{"formula": "Nb2Ru3Co", "sg": "R-3m, #166", "xc": "MACE-MPA-0 (machine-learned potential)", "G_VRH [GPa]": 51.74, "E_VRH [GPa]": 144.6, "single-crystal elastic constant C11 [GPa]": 325.4, "single-crystal elastic constant C12 [GPa]": 217.3, "single-crystal elastic constant C13 [GPa]": 181.7, "single-crystal elastic constant C33 [GPa]": 306.8}
{"formula": "MnCo6", "sg": "C2/m, #12", "xc": "r2SCAN", "net magnetic moment μ [μB/atom]": 1.97}
{"formula": "Fe4ZnGa3", "sg": "R-3m", "xc": "PBEsol", "lattice constant a [Å]": 4.040, "unit cell dimension c [Å]": 19.80, "density ρ [g/cm3]": 8.860, "nearest-neighbor distance averaged over all atoms [Å]": 2.467, "shortest Ga–neighbor distance in the first coordination shell [Å]": 2.461, "maximum first-shell bond length around gallium [Å]": 2.486}
{"formula": "Ge2Zn2SeTe3", "sg": "P3m1", "xc": "r2SCAN+rVV10", "lattice constant a [Å]": 4.074, "unit cell dimension c [Å]": 17.50, "density ρ [g/cm3]": 4.871, "nearest-neighbor distance averaged over all atoms [Å]": 2.616}
{"formula": "SrTaNO2", "sg": "Pmc2_1, #26", "xc": "PET-MAD-S 1.6 (machine-learned potential)", "average volume per atom [Å³ per atom]": 13.3}
{"formula": "ordered CuSn0.5Si0.5H6", "sg": "P-1, #2", "xc": "SevenNet-0 (machine-learned potential)", "average volume per atom [Å³ per atom]": 8.6}
{"formula": "CaAt2", "sg": "P-3m1", "case": "+3% biaxial strain in the (0001) plane, other dimensions held", "xc": "HSE06+D3", "calculated bandgap [eV]": 3.76}
{"formula": "S", "sg": "C2/c", "case": "at 6 GPa", "observed": "S (Fddd) at ambient pressure: volume = 25.76 Å³/atom (298 K, diffraction)", "xc": "HSE06+D3", "average volume per atom [Å³ per atom]": 20.2}
{"formula": "Co3Si", "sg": "Fm-3m, #225", "xc": "TASK", "net magnetic moment μ [μB/atom]": 1.18}
{"formula": "ordered Hg0.75Zn0.25S0.5Te0.5", "sg": "P3m1, #156", "case": "in the unit cell of Cd3ZnS2Te2", "xc": "PBEsol", "bulk modulus K [GPa]": 57}
{"formula": "PoBiBr", "sg": "P3m1, #156", "xc": "rev-vdW-DF2", "bulk modulus K [GPa]": 25}
{"formula": "Mo2GaC MAX phase", "case": "+6.75% shear, axes [1-100] and [11-20]", "xc": "mBEEF", "DOS within ~0.2 eV of EF [states/eV per atom]": 0.552}
{"formula": "Mg2ZrHfN4", "sg": "P2/m", "xc": "PET-OMat-S (machine-learned potential)", "average volume per atom [Å³ per atom]": 11.5}
{"formula": "GaS (gallium(II) sulfide)", "sg": "Fm-3m, #225", "xc": "PET-MAD-S 1.6 (machine-learned potential)", "G_VRH [GPa]": 37.09, "E_VRH [GPa]": 96.16, "single-crystal elastic constant C11 [GPa]": 128.8, "single-crystal elastic constant C12 [GPa]": 53.70, "single-crystal elastic constant C44 [GPa]": 36.80, "Voigt-Reuss-Hill Poisson ratio ν_VRH": 0.296}
{"formula": "La2Ir4Si4ON", "sg": "P4/mmm, #123", "xc": "HSE06", "DOS within ~0.4 eV of EF [states/eV per atom]": 0.248}
{"formula": "Hf2SnS5Se", "sg": "P3m1, #156", "case": "(0001) biaxial strain, ε∥ = +3%, ε⊥ = 0", "xc": "r2SCAN+D3(BJ)", "electron effective mass m* [mₑ]": 0.61}
{"formula": "thiourea (CH4N2S)", "sg": "Pnma, #62", "case": "under uniaxial strain of +2.4% in the [001] direction, other dimensions fixed", "xc": "r2SCAN", "harmonic mean of the directional hole effective masses [mₑ]": 1.635}
{"formula": "Au5Mn2Sb", "sg": "I4/mmm, #139", "xc": "r2SCAN", "density ρ [g/cm3]": 13.96, "nearest-neighbor distance averaged over all atoms [Å]": 2.817, "lattice constant a [Å]": 4.163, "unit cell dimension c [Å]": 16.70, "average distance from the Au site to its 12 nearest neighbors [Å]": 2.973}
{"formula": "MnFeCo4Ga2", "sg": "P4/mmm, #123", "xc": "LDA", "average volume per atom [Å³ per atom]": 10.8}
{"formula": "H4NI", "sg": "P4/nmm, #129", "xc": "LDA", "calculated bandgap [eV]": 3.96}
{"formula": "Ba5Bi2OTe", "sg": "P4/mmm, #123", "xc": "HSE06", "single-crystal elastic constant C33 [GPa]": 56.66, "single-crystal elastic constant C44 [GPa]": 15.04, "Voigt-Reuss-Hill Poisson ratio ν_VRH": 0.255, "longitudinal wave velocity of the polycrystalline aggregate [km s⁻¹]": 3.150, "transverse elastic wave velocity in the polycrystal [km s⁻¹]": 1.806, "θD from elastic constants [K]": 175.7}
{"formula": "ZrAu4", "sg": "I4/m, #87", "case": "+1% (001) biaxial strain", "xc": "HSEsol+SOC", "average volume per atom [Å³ per atom]": 17.4}
{"formula": "SiTe (silicon monotelluride)", "sg": "C2, #5", "case": "[100] axis strained uniaxially by +1%", "xc": "HISS", "calculated minimum direct band gap [eV]": 1.255}
{"formula": "ε-Ti2N", "sg": "P42/mnm", "xc": "LDA", "calculated bandgap [eV]": 0.00}
{"formula": "ordered Y2HfAs2.5P0.5", "sg": "Cm, #8", "xc": "PBEsol", "average volume per atom [Å³ per atom]": 21.7}
{"formula": "Pt5Cu", "sg": "P-62m, #189", "case": "+1.8% shear, axes [0001] and [1-100]", "xc": "HSE06", "calculated bandgap [eV]": 0.00}
{"formula": "SrB2S4", "sg": "R-3, #148", "case": "(0001) biaxial strain, ε∥ = +3%, ε⊥ = 0", "xc": "MACE-MPA-0 (machine-learned potential)", "strain energy Es [meV atom⁻¹]": 11.87, "average of the two in-plane principal stresses (tension taken as positive) [GPa]": 2.515}
{"formula": "Y3As2Bi", "sg": "P-3m1, #164", "case": "P3m1 configuration, 33% heteroatomic pairs", "xc": "LAK", "calculated bandgap [eV]": 0.00}
{"formula": "ordered RuAsTe0.5Se0.5", "sg": "P-1, #2", "case": "at p = 4 GPa", "xc": "HSE06", "calculated bandgap [eV]": 1.64}
{"formula": "SnI2O3S2", "sg": "P3_121, #152", "xc": "rev-vdW-DF2", "average volume per atom [Å³ per atom]": 25.6}
{"formula": "TaWSe5", "sg": "C2/c", "xc": "PET-OMAD-S (machine-learned potential)", "lowest q = 0 optical phonon frequency ν_opt (minus sign if imaginary) [1/cm]": -25.21}
{"formula": "Fe5Al6", "sg": "Immm, #71", "xc": "r2SCAN", "remark": "doubtful: it includes the strain energy of another functional's geometry", "formation energy per atom [eV per atom]": -0.17}